Simulation summary

| compound | symmetry | case | method | remark | result | experimental value |
|---|---|---|---|---|---|---|
| delafossite silver aluminate | R-3m | neutral O vacancy | DFT (r2SCAN) | - | change in net spin moment caused by a single vacancy 0.00 Bohr magnetons | - |
| CsS22Sc20 | Pmm2 | - | r2SCAN+rVV10 | - | ΔHf -2.15 eV per atom | - |
| OsW7O24 | P1 | - | hybrid DFT (HSE06) | - | ΔHf -1.94 eV per atom | - |
| In4O12Sn3 | P-1 | (10-4) face | DFT (r2SCAN) | - | surface formation energy 1.04 J m-2 | - |
| zinc-blende InSb | F-43m | (110) surface | RPBE | relaxed again to a volume 9% larger than its try's | carbon adsorption energy calculated with the RPBE functional 4.86 eV | - |
| B47CCrHf11Mg12 | Cm | - | DFT (r2SCAN) | - | calculated E_gap 0.00 eV | - |
| Al4Ga2O9 | P-3c1 | - | DD-RSH-CAM with spin-orbit coupling | - | calculated smallest vertical gap relative to the band gap Eg, both from DD-RSH-CAM 0.04 eV | - |
| Cu5Pb2Sn4 | P-3m1 | - | r2SCAN+rVV10 | - | density 9.01 g/cm3; E_coh per atom 3.65 eV per atom; electronic DOS g(EF) 0.333 per eV per atom | - |
| cesium magnesium phosphate (CsMgPO4) | Pnma | - | hybrid DFT (HSE06) | - | calculated E_gap 6.18 eV | - |
| molybdenum tetraboride (MoB4) | P63/mmc | - | DFT (r2SCAN) | - | calculated E_gap 0.00 eV | - |
| monoclinic nickel diphosphide | - | - | hybrid DFT (HSE06) | - | calculated smallest direct band-gap energy Eg,dir 1.51 eV | band gap = 0.5 eV (monoclinic, polycrystal, thermal gap extrapolated to 0 K, resistivity vs temperature) |
| Zn2AsBr | Pna21 | - | r2SCAN+rVV10 | - | calculated E_gap 1.77 eV | - |
| AlNaP2Sn | P3m1 | - | r2SCAN+rVV10 | - | volume 23.7 A^3/atom | - |
| cesium silver indium chloride double perovskite | - | - | HSEsol | - | calculated smallest direct band-gap energy Eg,dir 2.33 eV; calculated band gap in the presence of spin-orbit coupling 2.31 eV; density 4.14 g/cm3; decomposition energy ΔEd (compound minus competing phases) -12 meV/atom | - |
| OsPRu | Pnma | (112) face | DFT (r2SCAN) | - | surface formation energy 1.90 J m-2 | - |
| Mn11Pt29 | R-3m | - | DFT (r2SCAN) | - | maximum local moment m_max 4.13 Bohr magnetons; Js 0.64 T; magnitude of the spin polarisation of the Fermi-level density of states 11 %; energy change from FM to the most stable non-FM ordering -62 meV per magnetic atom | - |
| Ru3Y5 | Cmcm | - | a learned potential, on a structure that the potential relaxed and DFT didn't | - | volume after relaxation with a machine-learning interatomic potential instead of DFT 23.77 A^3/atom; MLIP formation energy (MLIP-relaxed structure, no DFT relaxation) -0.250 eV per atom; MLP-predicted formation energy with respect to competing phases for a structure relaxed by the MLP only, without DFT 66 meV/atom | - |
| La2SiO4(SO4) | I-4 | - | r2SCAN+rVV10 | - | ΔHf -3.00 eV per atom | - |
| Mg4HgS5 | R3m | - | hybrid DFT (HSE06) | - | calculated smallest direct band-gap energy Eg,dir 2.28 eV; calculated band gap in the presence of spin-orbit coupling 2.27 eV; density 3.26 g/cm3; decomposition energy ΔEd (compound minus competing phases) 23 meV/atom | - |
| ClGdI8O23Sn | P1 | - | r2SCAN+rVV10 | - | volume 16.3 A^3/atom | - |
| Al6Ca4O14 | R3m | - | hybrid DFT (HSE06) | - | calculated smallest direct band-gap energy Eg,dir 5.22 eV; density 2.59 g/cm3; decomposition energy ΔEd (compound minus competing phases) 9 meV/atom | - |
| Pt2S6Ti | P-3m1 | - | hybrid DFT (HSE06) | - | calculated E_gap 0.75 eV | - |
| As2Cu16Se23Si7 | P1 | - | r2SCANh | - | calculated E_gap 0.14 eV | - |
| As2CaRh3 | C2/m | (40-1) face | DFT (r2SCAN) | - | E_vac − EF 3.63 eV | - |
| Sr2NiO3 | Immm | - | the study of doping limits (r2SCAN+rVV10, against HSE06's band edges) | - | n-type doping limit below the conduction band minimum -0.50 eV | - |
| AcBaSbTe3Y2 | P4/mmm | - | r2SCAN+rVV10 | - | density 6.24 g/cm3; E_coh per atom 4.71 eV per atom; electronic DOS g(EF) 0.331 per eV per atom | - |
| Bi2MoO6 | Aea2 | - | hybrid DFT (HSE06) | - | volume 14.3 A^3/atom | Bi2MoO6 (Pca21): volume = 13.62 Å³/atom (diffraction) |
| Cu3AuAl4O8 | R-3m | - | DD-r2SCANH with spin-orbit coupling | - | calculated E_gap 3.44 eV | - |
| NiP6Rh | C2/m | - | DFT (r2SCAN) | - | rigidity modulus 90 GPa; Young's modulus 222 GPa | - |
| Sc2WAl3 | P4332 | - | DFT (r2SCAN) | - | volume 18.1 A^3/atom | - |
| silver tantalate (AgTaO3) | C2/m | - | hybrid DFT (HSE06) | - | ΔHf -2.12 eV per atom | - |
| ZnScAlO4 | P2/m | - | hybrid DFT (HSE06) | - | calculated smallest direct band-gap energy Eg,dir 5.22 eV | - |